{"compound": "trigonal SrZn₂N₂", "space_group": "P-3m1, trigonal", "method": "DFT-PBEsol", "remark": "without LO-TO splitting", "maximum zone-center phonon frequency (no LO-TO splitting) [cm⁻¹]": 455}
{"compound": "monoclinic GaAl₂BP₄", "space_group": "Cm, monoclinic", "method": "DFT-PBEsol", "formation energy per atom [eV/atom]": -0.3}
{"compound": "hexagonal LiMgPt₄", "space_group": "P-6, hexagonal", "system": "(0001) plane strained biaxially by +1.2%", "method": "DFT-PBEsol", "length of lattice vector a [Å]": 4.797, "c-axis length [Å]": 4.487, "calculated density [g/cm^3]": 15.07, "nearest-neighbor distance averaged over all atoms [Å]": 2.747, "distance from magnesium to the closest atom in its first coordination shell [Å]": 2.764, "maximum distance from Mg to its first-shell neighbors [Å]": 2.770}
{"compound": "CuAu-I ordered In₀.₅Ga₀.₅As", "space_group": "P-4m2, tetragonal", "method": "B3LYP", "remark": "doubtful: the run may have ended in a false, metastable or unconverged electronic or spin state", "calculated energy band gap [eV]": 0.3, "observed": "In0.5Ga0.5As (alloy, F-43m): band gap = 0.81 eV"}
{"compound": "AlBN2", "space_group": "P3m1", "system": "at 8 GPa", "method": "PBEsol+D3(BJ)", "reciprocal of the direction-averaged inverse hole effective mass [m0]": 0.845}
{"compound": "CsGeI3", "space_group": "Pnma", "method": "r²SCAN+rVV10", "remark": "doubtful: it includes the strain energy of another functional's geometry", "E − E(P4/mbm) [meV atom⁻¹]": -5.52}
{"compound": "rhombohedral NiHfO₃", "space_group": "R-3, rhombohedral", "method": "SevenNet-l3i5 (machine-learned potential)", "remark": "without LO-TO splitting", "maximum zone-center phonon frequency (no LO-TO splitting) [cm⁻¹]": 624}
{"compound": "MgGeN2", "space_group": "P3m1", "system": "+4.5% shear strain between [1-100] and [0001]", "method": "DFT-HSE06", "calculated energy band gap [eV]": 1.4, "observed": "MgGeN2 (Pna21): band gap = 4.28 eV (film, optical transmittance)"}
{"compound": "monoclinic InBAlN₃", "space_group": "P2₁, monoclinic", "method": "PET-OMat-S+D3(BJ) (machine-learned potential)", "formation energy per atom [eV/atom]": -0.8}
{"compound": "monoclinic InGaAlN₃", "space_group": "Cm, monoclinic", "system": "applied [001]–[010] shear of +2.25%", "method": "DFT-PBE", "nearest-neighbor distance averaged over all atoms [Å]": 1.957, "distance from indium to the closest atom in its first coordination shell [Å]": 2.108, "maximum distance from In to its first-shell neighbors [Å]": 2.176}
{"compound": "monoclinic Sn₃S₄Se₂", "space_group": "Cm, monoclinic", "method": "PBE+D3(BJ)", "formation energy per atom [eV/atom]": -0.5}
{"compound": "monoclinic Cd₃Zn₃STe₅", "space_group": "Cm, monoclinic", "system": "(001) plane strained biaxially by -1.5%", "method": "HSE06@PBE", "calculated minimum direct band gap [eV]": 1.432}
{"compound": "hexagonal IrCu", "space_group": "P-6m2, hexagonal", "method": "DFT-PBEsol", "formation energy per atom [eV/atom]": 0.1}
{"compound": "CdZn4Se5", "space_group": "R3m", "method": "SevenNet-l3i5+D3(BJ) (machine-learned potential)", "formation energy per atom [eV/atom]": -0.6}
{"compound": "LaLuO3", "space_group": "P21/m", "system": "+1.2% biaxial strain in the (100) plane", "method": "DFT-PBEsol", "length of lattice vector a [Å]": 5.721, "lattice parameter b [Å]": 3.773, "c-axis length [Å]": 6.645, "calculated density [g/cm^3]": 8.379, "nearest-neighbor distance averaged over all atoms [Å]": 2.250, "distance from oxygen to the closest atom in its first coordination shell [Å]": 2.195}
{"compound": "MnAl", "space_group": "Pm-3m", "method": "DFT (LDA)", "magnetization M [μ_B/atom]": 0.9}